Computed values

* Nb3Zr3C in Fd-3m: r2SCAN mean atomic volume 18 A^3/atom
* Ta2BaO6 in P-31m: r2SCANh mean atomic volume 16 A^3/atom
* rutile HfO2 in P42/mnm: r2SCANh mean atomic volume 13 A^3/atom [experiment: HfO2 (P21/c): volume 11.53 Å³/atom (diffraction)]
* Mo2NbGe2 in P4/mbm: r2SCAN mean atomic volume 16 A^3/atom
* Ni6GeSi in Fm-3m: r2SCAN mean atomic volume 11 A^3/atom
* AuCu3O2 in I4_132: r2SCAN+U mean atomic volume 14 A^3/atom
* Mo2O5F2 in Fmm2: r2SCAN mean atomic volume 14 A^3/atom
* BeBO3 in P21/c: r2SCAN mean atomic volume 10 A^3/atom
* Bi2La5O6 in I4/mmm: r2SCAN mean atomic volume 23 A^3/atom
* Sn2GaNb5 in I4/mcm: r2SCAN+rVV10 mean atomic volume 18 A^3/atom [experiment: volume 18.13 Å³/atom (diffraction)]
* HfSiTe in P4/nmm: r2SCAN+rVV10 mean atomic volume 22 A^3/atom [experiment: volume 21.84 Å³/atom (diffraction)]
* SrCs3SiS4I in P2_1: r2SCAN mean atomic volume 36 A^3/atom
* CaB6 in Pm-3m: r2SCAN mean atomic volume 10 A^3/atom [experiment: volume 10.21 Å³/atom (diffraction)]
* MoBSe3 in P-3m1: r2SCAN+rVV10 mean atomic volume 19 A^3/atom
* TiNi8Ga3 in P2/m: r2SCAN mean atomic volume 11 A^3/atom
* BiSbPo in P3m1: r2SCAN+rVV10 mean atomic volume 33 A^3/atom
* orthorhombic GaLiS2: HSE06 mean atomic volume 20 A^3/atom [experiment: volume 19.90 Å³/atom (diffraction)]
* TiMgCs2Si2 in P-4m2: r2SCAN mean atomic volume 31 A^3/atom
* Cs3Al3Ti4SiO16 in P-42m: r2SCAN mean atomic volume 20 A^3/atom
* Au5CuZr3 in I4mm: r2SCAN mean atomic volume 18 A^3/atom
* PtOs3YbSb12 in R-3: r2SCAN mean atomic volume 24 A^3/atom
* HfSiOTe3 in Cmmm: r2SCAN mean atomic volume 28 A^3/atom
* Cs5SnBi2P in Pnma: r2SCAN+rVV10 mean atomic volume 45 A^3/atom
* MgBa4Sb3O12 in Im-3m: r2SCAN mean atomic volume 14 A^3/atom
* Dy2Ge6Se9 in R-3m: r2SCAN+rVV10 mean atomic volume 24 A^3/atom
* CaSnC2O6 in R-3: HSE06 mean atomic volume 13 A^3/atom
* NbTiPbBaO6 in F-43m: r2SCAN mean atomic volume 13 A^3/atom
* Sn4Pt4Hf3Lu in P-43m: r2SCAN mean atomic volume 22 A^3/atom
* SnGe2Te3 in P3m1: HSEsol mean atomic volume 28 A^3/atom
* Sn4In in P6/mmm: r2SCAN mean atomic volume 27 A^3/atom
* SiPS in Pnma: r2SCAN mean atomic volume 22 A^3/atom
* Nb2TaLiNa2O6 in P6_3/mmc: r2SCAN mean atomic volume 10 A^3/atom